Calculated properties

[r²SCAN] orthorhombic WAu3 (Pmmm), fixed WPt3 cell (remark: without LO-TO splitting): highest-frequency Γ mode without LO–TO splitting = 202 1/cm
[r²SCAN] tetragonal Ba2ZrTiN4 (P4mm) (remark: without LO-TO splitting): highest-frequency Γ mode without LO–TO splitting = 779 1/cm
[HSE06] Nb2Os (P-3m1) (remark: without LO-TO splitting): highest-frequency Γ mode without LO–TO splitting = 260 1/cm
[r²SCAN] triclinic CuAgAl2S2Se2 (P1) (remark: without LO-TO splitting): highest-frequency Γ mode without LO–TO splitting = 434 1/cm
[PET-MAD-S 1.6 (machine-learned potential)] tetragonal TaSc2Ru3 (P4/mmm), fixed TaTi2Ru3 cell (remark: without LO-TO splitting): highest-frequency Γ mode without LO–TO splitting = 340 1/cm
[HSE06] rhombohedral ordered CdSe0.6Te0.4 (R3m), +0.75% uniaxial deformation along [0001] (remark: without LO-TO splitting): highest-frequency Γ mode without LO–TO splitting = 193 1/cm
[r²SCAN] tetragonal YCuTl5 (P4/mmm) (remark: without LO-TO splitting): highest-frequency Γ mode without LO–TO splitting = 129 1/cm
[PET-OMat-S (machine-learned potential)] monoclinic Be2Zn3CdSe2Te4 (C2), +1% uniaxial deformation along [100] (remark: without LO-TO splitting): highest-frequency Γ mode without LO–TO splitting = 449 1/cm
[SevenNet-0 (machine-learned potential)] WNi2 (Immm), -2% biaxial strain in the (001) plane (remark: without LO-TO splitting): highest-frequency Γ mode without LO–TO splitting = 221 1/cm
[BEEF-vdW] orthorhombic NiSi (Pmmn), [010]–[100] shear strain: +3% (remark: without LO-TO splitting): highest-frequency Γ mode without LO–TO splitting = 402 1/cm; vs measured: NiSi (Pnma): highest zone-centre phonon = 398 cm⁻¹ (film, Raman scattering at room temperature)
[rVV10] monoclinic PdNb2S4Se2 (C2/m), +0.5% uniaxial deformation along [010] (remark: without LO-TO splitting): highest-frequency Γ mode without LO–TO splitting = 356 1/cm
[HSE06] rhombohedral YTeF (R-3m) (remark: without LO-TO splitting): highest-frequency Γ mode without LO–TO splitting = 406 1/cm
[r²SCAN] cubic BaSrAuSb (F-43m) (remark: without LO-TO splitting): highest-frequency Γ mode without LO–TO splitting = 104 1/cm
[PET-MAD-S 1.6 (machine-learned potential)] tetragonal HfRu2Sb (P4/mmm) (remark: without LO-TO splitting): highest-frequency Γ mode without LO–TO splitting = 200 1/cm
[PET-OMat-S (machine-learned potential)] tetragonal Ga2AlPSb2 (I-4m2) (remark: without LO-TO splitting): highest-frequency Γ mode without LO–TO splitting = 253 1/cm
[HSE06] tetragonal Ca2La4Hf2ON (I4/mmm) (remark: without LO-TO splitting): highest-frequency Γ mode without LO–TO splitting = 412 1/cm
[HSE06] rhombohedral SrIrGe2 (R-3m) (remark: without LO-TO splitting): highest-frequency Γ mode without LO–TO splitting = 202 1/cm
[PET-MAD-S 1.6 (machine-learned potential)] tetragonal AgGaS2, -1.5% uniaxial deformation along [001] (remark: without LO-TO splitting): highest-frequency Γ mode without LO–TO splitting = 349 1/cm; vs measured: unstrained AgGaS2 (I-42d): highest zone-centre phonon = 368.3 cm⁻¹ (E(TO) mode)
[PET-OMat-S (machine-learned potential)] orthorhombic Cd2HgZnS4 (Pmm2) (remark: without LO-TO splitting): highest-frequency Γ mode without LO–TO splitting = 290 1/cm
[MACE-MPA-0+D3(BJ) (machine-learned potential)] tetragonal CsRb2ReO4 (I-4) (remark: without LO-TO splitting): highest-frequency Γ mode without LO–TO splitting = 795 1/cm
[vdW-DF-cx] orthorhombic HRhS2 (Pmn21) (remark: without LO-TO splitting): highest-frequency Γ mode without LO–TO splitting = 2451 1/cm
[rVV10] rhombohedral ZrTe2 (R-3m), uniaxial ε_[11-20] = +2.4%, ε_⊥ = 0 (remark: without LO-TO splitting): highest-frequency Γ mode without LO–TO splitting = 195 1/cm
[r²SCAN] hexagonal HfSe (P-6m2) (remark: without LO-TO splitting): highest-frequency Γ mode without LO–TO splitting = 216 1/cm
[rVV10] TaN2F4 (P-1), +3% uniaxial strain along [001] (remark: without LO-TO splitting): highest-frequency Γ mode without LO–TO splitting = 2319 1/cm